DFT results

Q: What does PET-OMAD-S (machine-learned potential) give for a (110)-oriented surface of Heusler LiPd₂Ge (thickness t = 8.5 Å)?
A: The surface energy is 0.91 J/m2.

Q: What does MACE-MPA-0 (machine-learned potential) give for a neutral Ge vacancy (VGe) (site 3 of 3) in Ge₃C (space group P-6m2, no. 187) (32-atom host supercell, Ge-rich regime)?
A: The defect formation energy is 0.44 eV.

Q: What does PBE give for the (110) surface of Fe2CoAl (space group P4/mmm) (5.7 Å film)?
A: The work function is 4.43 eV.

Q: What does PBE+D3(BJ) give for a neutral Al interstitial (Alᵢ) in InGaAlP₃ (space group P3m1, no. 156) (periodic cell with 24 atoms) (remark: doubtful)?
A: The net spin moment of the cell is 0.000 μB and the largest spin moment on one atom is 0.000 μB.

Task: estimate the PBEsol result for a neutral Mo vacancy (VMo) (site 2 of 2) in δ-MoN (space group P6₃mc, no. 186) (periodic cell with 32 atoms).
Answer: mean outward shift of the defect site's first shell of neighbours -0.002 Å and largest shift of a host atom 0.121 Å

Task: estimate the rigid-ion Morse (force field) result for a (11-20)-oriented surface of alpha-LiAlO₂ (thickness t = 12.7 Å).
Answer: surface energy 2.65 J/m2

Q: What does HSE06 give for ZrSn3Se8 (space group P-3m1)?
A: The calculated smallest direct gap is 0.873 eV.

Q: What does PBE give for BaCa₂F₆ (space group Immm, no. 71)?
A: The lattice constant a is 4.106 Å, the lattice constant b is 5.827 Å, the lattice constant c is 12.09 Å, the density is 3.805 g/cm³, the mean distance to the nearest neighbour is 2.430 Å and the shortest distance between two atoms is 2.398 Å.

Task: estimate the PBEsol result for rutile ZnF₂.
Answer: mean electronic relative permittivity 2.572, long-wavelength refractive index (mean over directions) 1.604 and birefringence (extraordinary less ordinary index) 0.032
Experimentally, it has a refractive index of 1.497 (rutile, single crystal).

Task: estimate the LDA result for a two-dimensional crystal of SiP.
Answer: electron affinity 4.29 eV

Q: What does PBE give for a neutral Na vacancy (VNa) in NaMnO₂ (space group P-1, no. 2) (24 atoms per supercell, pure elements as reference) (remark: doubtful: it includes the strain energy of another functional's geometry)?
A: The defect formation energy is 1.58 eV.

Task: estimate the PBE result for an Al-for-Si substitution (AlSi) (site 1 of 5) in SnSi₅C₆ (space group P3m1, no. 156) (1/15 substitution).
Answer: lattice constant a 3.180 Å, lattice constant c 15.77 Å, mean distance from the doped site to its 4 nearest neighbours 2.012 Å and change in volume per atom 0.797 %

Q: What does r2SCAN give for ordered Sn₀.₁₂₅Ge₀.₁₂₅Si₀.₇₅O₂ (space group C2/m, no. 12) (remark: doubtful: it includes the strain energy of another functional's geometry)?
A: The energy of formation is -2.59 eV/atom.

Q: What does PBEsol give for a Hf-for-Ti substitution (HfTi) in TiTaMo₂ (space group Fm-3m, no. 225) (1/8 substitution)?
A: The density of states within about 0.4 eV of the Fermi level is 1.076 states/eV per atom.

Task: estimate the PBE result for a (10-10)-oriented surface of NiAs-type SnCu (thickness t = 10.9 Å).
Answer: work function 4.33 eV

Q: What does PET-OMat-S (machine-learned potential) give for VNbO₄ (space group Imm2, no. 44) (remark: without LO-TO splitting)?
A: The top optical phonon is 861 cm-1.

Q: What does HSE06 give for a two-dimensional crystal of In₃TeSeS (space group Cm, no. 8) (N = 2 layers) (remark: doubtful)?
A: The ionization energy is 5.79 eV.

Q: What does PBEsol give for a neutral Sb vacancy (next to 1 Al and 3 In) in InGaAlSb3 (space group P3m1) (24-atom cell, from the pure elements)?
A: The defect formation energy is 2.09 eV.

Task: estimate the PBE+D3(BJ) result for a two-dimensional crystal of ordered SnSe₁.₂₅S₀.₇₅ (space group Cm, no. 8) (N = 2 layers).
Answer: cleavage energy 0.37 J/m2

Task: estimate the HSE06 result for MgO.
Answer: calculated widest gap near the Fermi level 6.481 eV and calculated gap between filled and empty levels 6.481 eV
In experiments on it, the band gap is 7.8 eV.

Q: What does optB86b-vdW give for a neutral C vacancy (site 1 of 2) in Ge2SiC (space group Cm) (32-atom cell)?
A: The density of states within about 0.4 eV of the Fermi level is 0.189 states/eV per atom.

Task: estimate the PBE result for a (111)-oriented surface of K₂PdCl₆ (space group Fm-3m, no. 225) (thickness t = 11.5 Å).
Answer: electron affinity 5.54 eV

Task: estimate the r2SCAN result for a (100)-oriented surface of YNi₂Si₂ (space group I4/mmm, no. 139) (thickness t = 7.8 Å).
Answer: density of states within about 0.2 eV of the Fermi level 0.592 states/eV per atom

Q: What does PBE give for a neutral N vacancy (VN) (site 2 of 2) in ordered Ga₀.₅Al₀.₅N (space group Pmc2₁, no. 26) (periodic cell with 32 atoms) (remark: doubtful: the moment doesn't fit the electron count, so bands are partly filled on this k-mesh)?
A: The net spin moment of the cell is 0.851 μB and the largest spin moment on one atom is 0.128 μB.